[r2SCAN] TiVMoCo in P4mm, Cu substitutional on Co, sublattice concentration 1/8: density of states within about 0.4 eV of the Fermi energy = 0.899 states/eV per atom
[HSE06] TaRh in P2_1/m: density of states within about 0.4 eV of the Fermi energy = 0.537 states/eV per atom
[HSE06] Y3GaO in Cmcm: density of states within about 0.4 eV of the Fermi energy = 0.526 states/eV per atom
[HSE06] Zr2TiIn in P4/mmm, neutral In vacancy defect, supercell of 32 atoms: density of states within about 0.4 eV of the Fermi energy = 0.847 states/eV per atom
[AM05] In3GaAl2P3Sb2As in R3: density of states within about 0.4 eV of the Fermi energy = 0.070 states/eV per atom
[HSE06] NbRuCu in I4mm, Ta substitutional on Nb, sublattice concentration 1/9: density of states within about 0.4 eV of the Fermi energy = 0.386 states/eV per atom
[r2SCAN] Ge4Si11C in Cm, neutral Si vacancy defect (site 4 of 11), supercell of 32 atoms: density of states within about 0.4 eV of the Fermi energy = 0.145 states/eV per atom
[BLYP] half-Heusler NiMnSb in F-43m: density of states within about 0.4 eV of the Fermi energy = 0.301 states/eV per atom, spin polarisation near the Fermi level = 73.58 %, highest spin moment of any atom = 3.645 μB; vs measured: ordered moment 3.85 μB (for Mn, XMCD sum rules)
[r²SCAN+SOC] Nb3Se2, neutral Nb vacancy (10-fold site) in a sheet, 45-atom cell: density of states within about 0.4 eV of the Fermi energy = 0.404 states/eV per atom
[PBEsol] Mo2IrRh5 in Amm2, neutral Mo-on-Rh antisite (site 2 of 3), supercell of 32 atoms: density of states within about 0.4 eV of the Fermi energy = 0.722 states/eV per atom
[r2SCAN] Ti4CuAg11 in Pm-3m: density of states within about 0.4 eV of the Fermi energy = 0.789 states/eV per atom
[LDA] AuInSn in Cm, Cd substitutional on In (site 2 of 4), sublattice concentration 1/12: density of states within about 0.4 eV of the Fermi energy = 0.370 states/eV per atom
[r2SCAN] UO2 in Fm-3m (remark: doubtful): density of states within about 0.4 eV of the Fermi energy = 1.366 states/eV per atom, spin polarisation near the Fermi level = 99.48 %
[PBEsol] Rh6PtGa in C2/m: density of states within about 0.4 eV of the Fermi energy = 1.215 states/eV per atom
[r²SCAN+rVV10] Rh7In in Fm-3m, neutral Rh vacancy defect (next to 12 Rh), supercell of 32 atoms: density of states within about 0.4 eV of the Fermi energy = 1.033 states/eV per atom
[optB88-vdW] Mg2Sc3Ag in P4/mmm, neutral Mg vacancy defect, supercell of 24 atoms: density of states within about 0.4 eV of the Fermi energy = 1.216 states/eV per atom